DFT results

compound	space group	case	theory	remark	result	experiment
Pt₄Au₃	R3m	+1% uniaxial deformation along [0001]	EAM (force field)	-	energy relative to the unstrained cell 0.759 meV/atom; uniaxial stress, positive in tension 1.438 GPa	-
CdHgSeTe	R3m	-	DFT (PBE)	-	volume 33.3 Å³/atom	-
VO₂(R)	-	-	CHGNet 0.3.0 (machine-learned potential)	doubtful: it relaxed to a cell whose proportions differ from the given one's by over 8%	volume 10.3 Å³/atom	volume = 9.77 Å³/atom (diffraction)
Li₂TaNbO₆	R-3	-	DFT (PBE)	-	calculated smallest direct gap 3.029 eV	-
Au₄Al₅Ga₃	P-43m	-	DFT (PBE)	-	volume 18.8 Å³/atom	-
HfPbGe2	P-4m2	-	PW91	-	mean Fermi velocity 3.904 10⁵ m/s	-
CdInS₂Cl	P2/m	-	HSE06 hybrid DFT	-	calculated band gap 1.77 eV	-
Al3GaSb4	P-43m	at 1.5 GPa	DFT (PBE)	-	lattice constant a 6.168 Å; density 4.513 g/cm³; mean distance to the nearest neighbour 2.670 Å; shortest distance from Sb to its first shell of neighbours 2.670 Å; longest distance from Sb to its first shell of neighbours 2.671 Å; change in volume -2.858 %	-
Pr₆Ni₆P₁₇	I-43m	-	DFT (PBE)	-	lattice constant a 10.13 Å	-
cubic antiperovskite Na₃OCl	-	(111)-plane biaxial strain: +2%	HSE06@PBE	-	calculated band gap 3.54 eV	-
SrAl₂TiO₆	R32	at 5 GPa	PW91	-	volume 10.1 Å³/atom	-
LaFeS₃	Pm-3m	-	DFT-LDA	-	net magnetic moment 0.52 μB/atom	-
FeIr₃PtNi₃	P-4m2	-	PET-OMat-S (machine-learned potential)	-	elastic constant C44 139.0 GPa	-
antifluorite K₂Te	-	-	B3PW91	-	calculated smallest direct gap 3.703 eV	-
In₂GeSiO₇	Pm	same cell size and shape as Y₂GeSiO₇	HSE06@PBE	-	calculated smallest direct gap 3.123 eV	-
W₃MoS₇Se	P3m1	(0001)-plane biaxial strain: +2%	PBE+D3(BJ)	-	lattice constant a 3.231 Å; lattice constant c 24.25 Å; density 7.200 g/cm³; mean distance to the nearest neighbour 2.430 Å; shortest distance from W to its first shell of neighbours 2.416 Å; longest distance from W to its first shell of neighbours 2.532 Å	-
Ge5Si	P-3m1	-3% biaxial strain in the (0001) plane, other dimensions held	SCAN	-	calculated smallest direct gap 0.509 eV	-
MnSiO₃	R-3	-	LDA+U	-	calculated band gap 3.91 eV	-
Sc₂InAl₃N₆	Amm2	-	DFT (PBE)	-	lattice constant a 4.392 Å; lattice constant b 4.397 Å; lattice constant c 12.92 Å; density 4.923 g/cm³; mean distance to the nearest neighbour 2.063 Å; shortest distance from Al to its first shell of neighbours 1.993 Å	-
TiSiC₂	P3m1	-	RPBE	doubtful: it includes the strain energy of another functional's geometry	formation energy -0.13 eV/atom	-
B20 CoSi	P213	+3% biaxial strain in the (001) plane	PET-MAD-S 1.6 (machine-learned potential)	-	volume 10.9 Å³/atom	-
AlIn₃N₂As₂	Pm	-	PBE+D3(BJ)	-	density of states within about 0.2 eV of the Fermi level 0.133 states/eV per atom	-
BaSrTi₂O₆	P4/mmm	-	r2SCAN meta-GGA	-	formation energy -3.46 eV/atom	-
TiTaWCo9	P3m1	+2.4% uniaxial strain along [0001]	r2SCAN meta-GGA	-	volume 11.5 Å³/atom	-
Nb3AsP2	Cm	Cm order with 50% unlike pairs	PET-MAD-S 1.6 (machine-learned potential)	-	energy relative to the Cm order with 25% unlike pairs 3.071 meV/atom	-
SiS2-type BeBr₂	-	-	MACE-MPA-0+D3(BJ) (machine-learned potential)	-	volume 26.8 Å³/atom	volume = 26.77 Å³/atom (diffraction)
MgZnO₂	P4mm	+1.5% uniaxial deformation along [001]	DFT (PBEsol)	-	static dielectric constant 16.6	-
WMoGeSi3	P4mm	-2% biaxial strain in the (001) plane	r2SCAN meta-GGA	-	density of states within about 0.2 eV of the Fermi level 0.101 states/eV per atom; energy relative to the unstrained cell 17.93 meV/atom; mean in-plane stress, positive in tension -10.66 GPa	-
Bi₂TeSe	P3m1	-	PBE+D3(BJ)	-	volume 31.1 Å³/atom	-
h-BN	P63/mmc	-	DFT-LDA	-	elastic constant C33 29.55 GPa; elastic constant C44 4.32 GPa; Poisson's ratio (Hill average) 0.221	C33 = 27 GPa (hexagonal layered, inelastic x-ray scattering), C44 = 7.7 GPa (hexagonal layered, inelastic x-ray scattering), Poisson's ratio = 0.1 (hexagonal, ceramic, hot isostatically pressed, porosity up to 2%)
ZrPt₃Si₃Ge	Pm	-	r2SCAN meta-GGA	-	density of states within about 0.2 eV of the Fermi level 0.414 states/eV per atom	-
PdNiSi₂	Pmc2₁	+1% uniaxial deformation along [001]	DFT (PBEsol)	-	density of states within about 0.2 eV of the Fermi level 0.281 states/eV per atom; uniaxial stress, positive in tension 2.007 GPa	-